{"formula": "ordered MgSi0.25Ge0.75", "sg": "Amm2", "xc": "PET-OMat-S (machine-learned potential)", "bulk modulus B_0 [GPa]": 48}
{"formula": "cubic perovskite PbSnO3", "sg": "Pm-3m", "case": "pressure: 5 GPa", "xc": "PBE", "bulk modulus B_0 [GPa]": 156}
{"formula": "Hf2PtNiSi4", "sg": "Pm", "xc": "SevenNet-l3i5 (machine-learned potential)", "bulk modulus B_0 [GPa]": 101}
{"formula": "Si8C5Ge3", "sg": "Pm", "xc": "SevenNet-l3i5 (machine-learned potential)", "bulk modulus B_0 [GPa]": 125}
{"formula": "AuInTe2", "sg": "P3m1", "xc": "PET-OMat-S (machine-learned potential)", "bulk modulus B_0 [GPa]": 35}
{"formula": "ZrGeO4", "sg": "Cmmm", "observed": "ZrGeO4 (I41/a): bulk modulus 238 GPa (high-pressure angle-dispersive powder X-ray diffraction)", "xc": "r2SCAN", "bulk modulus B_0 [GPa]": 230}
{"formula": "Sc2FeSe4", "sg": "Fd-3m", "xc": "PET-OMat-S (machine-learned potential)", "bulk modulus B_0 [GPa]": 61}
{"formula": "ZnSnS2", "sg": "R-3m", "xc": "WC", "bulk modulus B_0 [GPa]": 79}
{"formula": "fcc Ni", "observed": "bulk modulus 186 GPa (isothermal)", "xc": "PBEsol", "bulk modulus B_0 [GPa]": 232}
{"formula": "Pb2SnSeTe2", "sg": "P-3m1", "xc": "PBE", "bulk modulus B_0 [GPa]": 42}
{"formula": "Na2BaNCl", "sg": "P4/mmm", "xc": "PBEsol", "bulk modulus B_0 [GPa]": 31}
{"formula": "MgSn3Zn2O6", "sg": "Pm", "xc": "MACE-MPA-0+D3(BJ) (machine-learned potential)", "bulk modulus B_0 [GPa]": 68}
{"formula": "As2GaN3", "sg": "Pm", "xc": "PET-MAD-S 1.6 (machine-learned potential)", "bulk modulus B_0 [GPa]": 48}
{"formula": "TiNbO4", "sg": "Imm2", "xc": "SevenNet-l3i5 (machine-learned potential)", "bulk modulus B_0 [GPa]": 103}
{"formula": "PbSi5C5Sn", "sg": "Cm", "xc": "MACE-MPA-0 (machine-learned potential)", "bulk modulus B_0 [GPa]": 83}
{"formula": "Ni3Ag", "sg": "Cmmm", "xc": "MACE-MPA-0 (machine-learned potential)", "bulk modulus B_0 [GPa]": 160}